DFT results

r2SCAN meta-GGA gives Ga12Zn5O2N14 [Pm, no. 6] a volume of 12 Å³/atom.
r2SCAN+rVV10 gives Ga4Cd2GeAs4Se4 [I-4m2, no. 119] a volume of 25 Å³/atom.
r2SCAN meta-GGA predicts that MgTi2Ta2N6 [C2/m] has a volume of 11 Å³/atom.
HSE06 hybrid DFT gives SnAuPtSc2Sb [Pmm2, no. 25] a volume of 22 Å³/atom.
r2SCAN+rVV10 predicts that beryllium telluride (BeTe) [P6_3mc, no. 186] has a volume of 22 Å³/atom.
r2SCAN+rVV10 gives Sn2GaMoNb4 [I4/mcm, no. 140] a volume of 18 Å³/atom.
r2SCAN+rVV10 gives Ga8Au5Cs [P4/mmm, no. 123] a volume of 21 Å³/atom.
r2SCAN+rVV10 gives Ga2In2ZnAs4Te [Cm, no. 8] a volume of 26 Å³/atom.
HSE06 hybrid DFT gives CuBe2BSe4 [I-42m] a volume of 17 Å³/atom.
r2SCAN meta-GGA gives RbNa2PO4 [Pna21] a volume of 14 Å³/atom.
r2SCAN meta-GGA predicts that CoAl3O6 [R3] has a volume of 9 Å³/atom.
r2SCAN meta-GGA gives AlZn4Au5 [P4/mmm, no. 123] a volume of 16 Å³/atom.
r2SCAN meta-GGA gives orthorhombic TiY2O5 a volume of 13 Å³/atom.
r2SCAN+rVV10 predicts that ZrN [R-3m] has a volume of 12 Å³/atom. In the lab, ZrN (Fm-3m) shows a volume of 11.99 Å³/atom (diffraction).
r2SCAN+rVV10 predicts that Ni2Rh2Ir [C2/m] has a volume of 12 Å³/atom.
r2SCAN meta-GGA predicts that Au2Ag3Rb [Cmcm, no. 63] has a volume of 24 Å³/atom.
r2SCAN meta-GGA predicts that SnBe2SiP4 [I-4, no. 82] has a volume of 18 Å³/atom.
r2SCAN+rVV10 gives ZnAl2As2Te [Cmc21] a volume of 24 Å³/atom.
r2SCAN meta-GGA gives Zr24CrAl3N32 [I4/mmm, no. 139] a volume of 12 Å³/atom.
r2SCAN meta-GGA gives Nb3TaGa2O12 [Cmm2, no. 35] a volume of 11 Å³/atom.
r2SCAN meta-GGA gives magnesium metaborate (MgB2O4) [P2_1, no. 4] a volume of 8 Å³/atom.
r2SCAN meta-GGA gives Pd3WTa4Se [P4/nmm, no. 129] a volume of 17 Å³/atom.
HSE06 hybrid DFT gives NbSiO3N [Ima2, no. 46] a volume of 10 Å³/atom.
r2SCAN meta-GGA gives inverse spinel magnesium gallium oxide [Imma, no. 74] a volume of 10 Å³/atom.
r2SCAN meta-GGA predicts that Ca2Sb [I4/mmm, no. 139] has a volume of 32 Å³/atom. In the lab, Ca2Sb (I4mm) shows a volume of 30.04 Å³/atom (diffraction).
r2SCAN meta-GGA predicts that Y2Hf2N3 [C2/m] has a volume of 15 Å³/atom.
r2SCAN meta-GGA gives chalcopyrite-type copper iron diselenide a volume of 21 Å³/atom. As measured, CuFeSe2 (P-42c) has a volume of 21.12 Å³/atom (diffraction).
r2SCAN+rVV10 gives LaSr2Si5 [Cmcm, no. 63] a volume of 23 Å³/atom.
DFT (PBEsol) gives Sc4MgLi2Si8O24 [C2/m, no. 12] a volume of 12 Å³/atom.
r2SCAN meta-GGA predicts that Zr4Ba4RbN8F [P4/nmm, no. 129] has a volume of 19 Å³/atom.
r2SCAN+rVV10 predicts that B4O3N2 [Cm, no. 8] has a volume of 9 Å³/atom.
r2SCAN meta-GGA gives Al3MgB8 [P6/mmm, no. 191] (without spin polarization) a volume of 9 Å³/atom.